Simulation summary

[DFT-HSE06] rhombohedral Fe₂BiScO₆ [R3, #146], in the ferromagnetic phase: maximum atom-resolved spin moment = 3.975 μB
[DFT (LDA)] tetragonal Mn₂BaAs₂ [I4/mmm, #139], (001) plane strained biaxially by +1%: maximum atom-resolved spin moment = 2.924 μB [experiment: unstrained Mn2BaAs2 (tetragonal ThCr2Si2-type, I4/mmm): ordered moment 3.88 μB (for Mn, 10 K, neutron powder diffraction)]
[DFT-HSE06] Cr2I2ClBr3, sheet, -0.5% biaxial strain in its plane: maximum atom-resolved spin moment = 3.096 μB
[DFT-HSE06] cubic TiBr₂ [Fm3̄m, #225]: maximum atom-resolved spin moment = 1.747 μB
[DFT-PBEsol] Ca2LaRuO6 [R-3], on the lattice of Sr2LaRuO6: maximum atom-resolved spin moment = 1.985 μB
[PBE+U] trigonal Mn₄Ir₂O₉ [P3̄c1, #165]: maximum atom-resolved spin moment = 4.430 μB
[DFT (LDA)] orthorhombic Bi₄Mn₂AlCa [Pmm2, #25], at the lattice parameters of CaMgMn₂Bi₄: maximum atom-resolved spin moment = 3.025 μB
[DFT-r2SCAN] K3Fe2F9 [P-62c]: maximum atom-resolved spin moment = 4.240 μB
[DFT-r2SCAN] orthorhombic CrTlRbF₆ [Imma, #74]: maximum atom-resolved spin moment = 2.820 μB
[PBE+U] orthorhombic PbEuBaP₂ [Cmc2₁, #36]: maximum atom-resolved spin moment = 6.730 μB
[DFT-r2SCAN] TiMnO₃-II, (0001) biaxial strain, ε_∥ = -2.25%, ε_⊥ = 0: maximum atom-resolved spin moment = 4.268 μB [experiment: unstrained TiMnO3 (R3c): ordered moment 3.9 μB (for Mn, 2 K, neutron diffraction)]
[PBE+U] hexagonal GaZnGd₃S₇ [P6₃, #173]: maximum atom-resolved spin moment = 6.860 μB
[rev-vdW-DF2] CdCl2-type NiCl₂ [R3̄m, #166], (0001) plane strained biaxially by -2%: maximum atom-resolved spin moment = 1.414 μB, strain-induced change in total energy = 6.770 meV per atom, average of the two in-plane principal stresses (tension taken as positive) = -2.575 GPa [experiment: unstrained NiCl2 (R-3m): ordered moment 2.11 μB (for Ni)]
[DFT-PBE] BaCo2SbBi [P4/nmm]: maximum atom-resolved spin moment = 0.980 μB
[DFT-r2SCAN] trigonal Mn₂V₃Sr₅O₁₅ [P3̄m1, #164]: maximum atom-resolved spin moment = 3.750 μB
[DFT-r2SCAN] monoclinic CuVCl₂F [C2/m, #12], P = 3 GPa: maximum atom-resolved spin moment = 2.584 μB
[r2SCAN+rVV10] HfZr2VO8 [Amm2]: maximum atom-resolved spin moment = 1.028 μB
[PBE+U] monoclinic MnLiO₂ [P2/c, #13]: maximum atom-resolved spin moment = 3.689 μB [experiment: MnLiO2 (Pmmn): ordered moment 3.69 μB (for Mn, 11 K, neutron powder diffraction)]
[DFT-r2SCAN] orthorhombic MnSrSiO₄ [P2₁2₁2₁, #19]: maximum atom-resolved spin moment = 4.510 μB
[HSEsol] tetragonal Ga₂FeTe₄ [P4̄2m, #111], (001) plane strained biaxially by +3% (remark: not the ground state): maximum atom-resolved spin moment = 3.421 μB
[DFT-r2SCAN] trigonal ErZnKH₆ [P3m1, #156] (remark: not the ground state): maximum atom-resolved spin moment = 2.835 μB
[rev-vdW-DF2] CoBr2 [P-3m1], spins ferromagnetic: maximum atom-resolved spin moment = 2.422 μB [experiment: CoBr2 (P-3m1): ordered moment 2.86 μB (for Co, 4.2 K)]
[DFT-r2SCAN] trigonal Ta₂Mn₂Cd₂O₉ [P3̄c1, #165]: maximum atom-resolved spin moment = 4.550 μB
[HSE03] WVSe₄, two-dimensional structure: maximum atom-resolved spin moment = 1.152 μB